formula  space group  system  method  remark  conduction band minimum below the vacuum level [eV]  experimental value
MoSSe  Pnma  ultrathin sheet, 4-layer slab  DFT (LDA)  -  4.40  -
ordered W$_{0.5}$Mo$_{0.5}$S$_2$  -  neutral missing molybdenum atom in a sheet, 36-atom host supercell  DFT-HSE06  -  5.46  -
beta-Ge3N4  P63/m  (0001) surface, 7.8 Å film  HSE06@PBE  -  4.93  -
α-Ga2O3  R-3c  (0001) surface, 6.7 Å film  HSE06@PBE  -  3.66  Ga2O3 (C2/m): electron affinity = 4 eV (approximate)
altaite (lead telluride)  -  (110) face, 13.9 Å slab  HSE06@PBE  -  3.78  PbTe (Fm-3m): electron affinity = 4.7 eV
ordered In$_{0.5}$Ga$_{0.5}$As  P3m1  (11-20) face, 6.3 Å slab  DFT-PBE  -  4.33  -
cubic BaF2  Fm-3m  (111) surface, 7.2 Å film  HSE06@PBE  -  0.98  -
hexagonal cadmium telluride  -  (10-10) face, 4.0 Å slab  WC  -  3.75  CdTe (F-43m): electron affinity = 4.4 eV (approximate value)
orthorhombic GeS  Pnma  sheet, 2 layers  DFT (LDA)  -  3.75  GeS (Pnma): electron affinity = 4.11 eV (photoemission ionisation energy minus band gap)
silicon carbide  P-6m2  ultrathin sheet, 2-layer slab  DFT (LDA)  doubtful  3.04  SiC (α (hexagonal), P63mc): electron affinity = 3.3 eV
ordered Hf$_{0.5}$Ti$_{0.5}$O$_2$  P-42$_1$m  (100) face, 9.5 Å slab  HSEsol  -  4.19  -
ordered InP$_{0.2}$As$_{0.8}$  R3m  (11-20) face, 4.3 Å slab  WC  -  3.46  -
AlBN$_2$  R3m  (11-20) face, 5.7 Å slab  HSE06@PBE  -  2.34  -
GeSiO4  Pmn21  (100) surface, 8.4 Å film  PBE+D3(BJ)  -  5.74  -
RbAuI$_3$  C2/m  (100) face, 11.7 Å slab  DFT-r2SCAN  -  4.48  -
NaLaOSe  R3m  (11-20) face, 10.0 Å slab  HSE06@PBE  -  2.16  -